formula, space group, case, method, remark, result, lab value
tin dioxide, Fd3̄m, -, DFT (PBEsol), -, volume 15.0 Å³ per atom, SnO2 (P42/mnm): volume = 11.91 Å³/atom (diffraction)
TaTiMoPd, P4mm, on the lattice of HfTiMoPd, hybrid DFT (HSE06), -, calculated electronic band gap 0.00 eV, -
Be₃HgTe₄, P4̄3m, -, hybrid DFT (HSE06), -, volume 25.3 Å³ per atom, -
Ca₆Mg₂N, Fm3̄m, -, DFT (PBEsol), -, D(E) averaged from about 0.2 eV below to about 0.2 eV above EF 0.888 states/eV per atom, -
MoNbReSe₈W, Pmm2, under biaxial strain of +1.5% in the (010) plane, PBEsol+DMFT, -, largest screened d-shell local moment in the paramagnetic phase 0.129 μ_B; largest instantaneous d-shell moment m_inst 1.771 μ_B; quasiparticle mass enhancement 1/Z 1.052, -
Al₂PbRb₂Sn, P4mm, +6.75% shear deformation between [110] and [001], DFT (r2SCAN), -, average nearest-neighbor distance 3.098 Å; shortest center-to-vertex distance in the Al coordination polyhedron 2.842 Å; longest Al–neighbour distance in the first coordination sphere 2.930 Å, -
hexagonal close-packed nickel, -, +2.25% shear deformation between [0001] and [11̄00], DFT (PBEsol), -, net spin moment 0.67 Bohr magnetons per atom, unstrained Ni (Fm-3m): saturation moment per atom = 0.616 μB
PN2Cl5, P1, -, SCAN+rVV10, -, formation energy -0.59 eV per atom, -
F₃O₃Rb₃Te, R3, -, DFT (PBEsol), -, formation energy -2.02 eV per atom, -
Co₃Ni, I4/mmm, -, MEAM (force field), -, G_Hill 92.33 GPa; E_VRH 240.9 GPa; elastic stiffness c11 298.7 GPa; elastic stiffness c12 156.1 GPa; elastic stiffness c13 161.8 GPa; elastic stiffness c33 293.7 GPa, -
Al₆TaTi, Cmme, P = 8 GPa, DFT (r2SCAN), -, volume 14.8 Å³ per atom, -
AlRu₆, R3̄, -, PET-OMat-S (machine-learned potential), -, volume 14.4 Å³ per atom, -
Al₄N₃P, R3m, -, DFT (r2SCAN), -, reflectivity at 589 nm 13.63 %; optical constant n at 589 nm 2.136; imaginary part of the refractive index at 589 nm 0.240; optical constant n at 193 nm 2.709; imaginary part of the refractive index at 193 nm 1.653, -
manganese dihydride, I4/mmm, -, hybrid DFT (HSE06), not the ground state, calculated electronic band gap 0.00 eV, -
C₂Cu₃Pd₃, R32, in the unit cell of Cu₃Ni₃C₂, DFT (PBEsol), -, average nearest-neighbor distance 1.913 Å; average distance from the Pd site to its 2 nearest neighbors 1.958 Å, -
FeMgSc₂, P4/mmm, under biaxial strain of -2% in the (001) plane, DFT (PBEsol), -, lowest Γ-point phonon frequency excluding acoustic modes (imaginary reported as negative) 126.5 1/cm, -
CuFeGa₂, P4/mmm, "+2.4% [001] uniaxial strain, lateral dimensions fixed", PBEsol+DMFT, -, largest screened d-shell local moment in the paramagnetic phase 1.201 μ_B; largest instantaneous d-shell moment m_inst 1.978 μ_B; quasiparticle mass enhancement 1/Z 3.096, -
Ba₂MnO₈P₂, C2/m, -, DFT (r2SCAN), -, net spin moment 0.38 Bohr magnetons per atom, -
rock-salt yttrium antimonide, Fm3̄m, -, PET-MAD-S 1.6 (machine-learned potential), -, incompressibility 59 GPa, bulk modulus = 58 GPa (synchrotron powder X-ray diffraction under pressure)
SrNiTeO6, P312, -, hybrid DFT (HSE06), -, calculated electronic band gap 3.19 eV, -
Hf₂Se₁₀TiV₂, P3̄m1, -, DFT-LDA, -, D(E) averaged from about 0.4 eV below to about 0.4 eV above EF 0.504 states/eV per atom; DOS spin polarization near EF 18.74 %; G_Hill 31.64 GPa; E_VRH 75.60 GPa; elastic stiffness c11 105.5 GPa; elastic stiffness c12 9.22 GPa, -
Pb₃Se₄Sn, C2/m, -, hybrid DFT (HSE06), -, calculated electronic band gap 0.48 eV, -
CF₅NS₂, P1̄, "biaxially strained by +2% in the (100) plane, cell otherwise fixed", HSE06+D3, -, average nearest-neighbor distance 1.492 Å; shortest center-to-vertex distance in the C coordination polyhedron 1.216 Å; longest C–neighbour distance in the first coordination sphere 1.216 Å, -
C₁₆H₄Cl₄N₄, P1̄, under biaxial strain of -0.5% in the (010) plane, rVV10, -, electron effective mass m* 3.67 mₑ, -